When cubic TaSrO3 is calculated with DFT-PBEsol, the compression modulus is 200 GPa.
We ran PET-OMAD-S (machine-learned potential) on rhombohedral ordered GaP0.2Sb0.8 (space group No. 160) and found that its compression modulus is 52 GPa.
When tetragonal ZnRhY2 (space group No. 123) is calculated with MACE-MPA-0 (machine-learned potential), the compression modulus is 79 GPa.
We ran PET-OMat-S (machine-learned potential) on tetragonal Ag2SrAs2 (space group No. 129) and found that its compression modulus is 61 GPa.
When PtSi (space group P63/mmc) is calculated with DFT-PBE, the compression modulus is 181 GPa.
We ran SevenNet-0+D3(BJ) (machine-learned potential) on MgGeO3 (space group R32) and found that its compression modulus is 173 GPa. Measurements on MgGeO3 (ilmenite structure, R-3) find a bulk modulus of 187 GPa (isothermal, pressure derivative assumed 4, static compression).
We ran optB88-vdW on tetragonal HfWCN (space group No. 123) and found that its compression modulus is 300 GPa.
When MoPtSi (space group F-43m) is calculated with DFT-PBEsol, the compression modulus is 206 GPa.
When trigonal SbPbBiO6 (space group No. 149) is calculated with DFT-PBE, the compression modulus is 78 GPa.
We ran SevenNet-0 (machine-learned potential) on TiSiC2 (space group P63mc) and found that its compression modulus is 192 GPa.
We ran DFT-PBE on Co (space group Fm-3m) (remark: doubtful) and found that its compression modulus is 214 GPa. In the lab, Co (Fm-3m) shows a bulk modulus of 182 GPa (300 K).
When Ag3CuAu2Sn2 (space group Pm) is calculated with PET-OMat-S (machine-learned potential), the compression modulus is 75 GPa.
When Sc2SnSiO7 (space group Cm) is calculated with MACE-MPA-0+D3(BJ) (machine-learned potential), the compression modulus is 118 GPa.
When cubic TaPb2RuO6 (space group No. 225) is calculated with PET-OMat-S (machine-learned potential), the compression modulus is 177 GPa.
We ran rev-vdW-DF2 on Ni and found that its compression modulus is 207 GPa. As measured, it has a bulk modulus of 188 GPa (fcc, 0 K).
We ran DFT-PBEsol on WN (space group P63/mmc) and found that its compression modulus is 393 GPa. Measurements on WN (P-6m2) find a bulk modulus of 342 GPa (powder, hydrostatic volume compression).
When hexagonal Sn3Sb4 (space group No. 176) is calculated with PET-MAD-S 1.6 (machine-learned potential), the compression modulus is 14 GPa.
When tetragonal ordered Hf0.5Zr0.5GeO4 (space group No. 119) is calculated with SevenNet-l3i5 (machine-learned potential), the compression modulus is 197 GPa.
We ran SevenNet-l3i5 (machine-learned potential) on monoclinic ordered NaGa0.5Al0.5O2 (space group No. 12) and found that its compression modulus is 130 GPa.
When orthorhombic NiPt2Co (space group No. 65) is calculated with PET-OMat-S (machine-learned potential), the compression modulus is 181 GPa.
When tetragonal MoCrC2 (space group No. 123) (keeping the CrTaC2 lattice) is calculated with revPBE, the compression modulus is 215 GPa.
When monoclinic ordered InAs0.625Sb0.375 (space group No. 6) is calculated with PET-MAD-S 1.6 (machine-learned potential), the compression modulus is 50 GPa.
We ran SevenNet-l3i5 (machine-learned potential) on monoclinic ordered Hf0.5Ti0.5MoSi4 (space group No. 6) and found that its compression modulus is 181 GPa.
When scrutinyite (PbO2) is calculated with DFT-PBEsol, the compression modulus is 110 GPa. When it is measured, the bulk modulus is 141 GPa (II).
When rhombohedral ScSb3Se4Te2 (space group No. 160) is calculated with DFT (LDA), the compression modulus is 42 GPa.
We ran MACE-MPA-0 (machine-learned potential) on rhombohedral ordered In1.5Al0.5O3 (space group No. 146) and found that its compression modulus is 165 GPa.
We ran MACE-MPA-0 (machine-learned potential) on SiGe (space group Cm) and found that its compression modulus is 78 GPa.
We ran DFT-r2SCAN on TaSiC2 (space group P63mc) and found that its compression modulus is 209 GPa.
We ran vdW-DF-cx on Pd and found that its compression modulus is 197 GPa. Experimentally, Pd (Fm-3m) has a bulk modulus of 189 GPa (isothermal).
When cubic perovskite HfPbO3 is calculated with PET-OMat-S (machine-learned potential), the compression modulus is 166 GPa. As measured, HfPbO3 (orthorhombic perovskite, Pbam) has a bulk modulus of 142 GPa.
When rock-salt InN (space group Fm-3m) is calculated with DFT-r2SCAN, the compression modulus is 186 GPa. When it is measured, the bulk modulus is 170 GPa.
When KAlF4 (space group I-4m2) is calculated with DFT-PBE, the compression modulus is 18 GPa.